Simulation summary

## huntite-type YAl3(BO3)4
r²SCANh results
calculated least direct gap: 7.15 eV
calculated band gap with spin-orbit coupling: 7.10 eV
density: 3.77 g/cm³
energy above competing phases: -18 meV/atom
observed: optical gap 7.29 eV (vacuum-ultraviolet transmission cutoff), optical gap 7.5 eV (ultraviolet transmission cutoff), density 3.72 g/cm³ (huntite type, single crystal)